formula	symmetry	case	method	remark	result	experiment
monoclinic Ga2S3	Cc	-0.5% uniaxial strain along [010]	r2SCAN	without LO-TO splitting	highest zone-center phonon 406 cm⁻¹	unstrained Ga2S3 (Cc): highest zone-centre phonon 411 cm⁻¹ (powder, infrared spectroscopy)
orthorhombic CoMnYGe2	F222	-	TM	-	density of states within about 0.4 eV of the Fermi level 0.647 states/eV per atom; spin polarisation near the Fermi level 12.62 %; largest spin moment on one atom 3.040 μB	-
orthorhombic Pb4Se2STe	Cmmm	-	HSE06	-	mean distance from S to its 6 nearest neighbours 3.001 Å	-
K2PbSnSb2	P3m1	-	LDA	-	bulk modulus 25 GPa	-
monoclinic Be2TeS	P2/m	-	rVV10	-	formation energy -0.60 eV per atom	-
cubic perovskite CaRbBr3	-	-	SCAN	-	volume 36.4 Å³ per atom	-
hexagonal SnPtLa	P-6m2	biaxial ε∥ = -1.2%, (11-20) plane	PET-MAD-S 1.6 (machine-learned potential)	-	lowest optical phonon at the zone centre (negative if imaginary) 55.62 cm⁻¹	-
KBeSb	P63/mmc	-	EV93	-	hole mass (harmonic mean over directions) 0.292 m_e	-
rhombohedral La2Se3	R-3c	-	AM05	-	volume 32.7 Å³ per atom	-
tetragonal Pb2CdSeTe2	I-4m2	-	HSE06	-	volume 41.1 Å³ per atom	-
trigonal PtNaO6I	P312	-	MACE-MPA-0 (machine-learned potential)	-	elastic constant C44 15.38 GPa; Poisson's ratio (Hill average) 0.245; longitudinal speed of sound in a polycrystal 3.752 km/s; transverse speed of sound in a polycrystal 2.180 km/s; elastic Debye temperature 299.3 K	-
orthorhombic Au2KRbSeS	Amm2	-	LDA	doubtful: it includes the strain energy of another functional's geometry	energy of mixing from RbKAu2S2 and RbKAu2Se2 in the Amm2 structure 5.543 meV/atom	-
β-SbO2	C2/c	-	PBEsol+D3	-	theoretical band gap 2.13 eV	SbO2 (phase not stated): optical gap 2.95 eV (UV spectroscopy)
tetragonal InPt6Ge	P4/mmm	-	MVS	-	density of states within about 0.2 eV of the Fermi level 0.505 states/eV per atom	-
Mg3Ga2O6	R3m	-2.4% biaxial strain in the (0001) plane	G0W0+BSE	-	refractive index at 589 nm with excitons 1.812	-
MoNbS2Se2	P-6m2	-	rVV10	-	density of states within about 0.2 eV of the Fermi level 0.611 states/eV per atom; shear modulus (Hill average) 26.54 GPa; Young's modulus (Hill average) 67.92 GPa; elastic constant C11 162.9 GPa; elastic constant C12 49.33 GPa; elastic constant C13 13.51 GPa	-